DFT results

[HSE06@PBE] Ba2ZnS3 [Pnma, no. 62], -1% biaxial strain in the (001) plane: calculated minimum direct energy gap = 3.013 eV; vs measured: unstrained Ba2ZnS3 (Pnma): band gap 3.18 eV (powder, optical absorption spectrum)
[r2SCAN+D3(BJ)-ATM] LuSc2AlN4 [I4/mmm, no. 139], at 6 GPa: calculated minimum direct energy gap = 0.567 eV
[DFT (PBE)] HfSn2S4Se2, nanosheet, +2.4% biaxial strain in its plane: calculated minimum direct energy gap = 1.092 eV
[HSE06+D4] LiAgCl2 [R-3m]: calculated minimum direct energy gap = 4.511 eV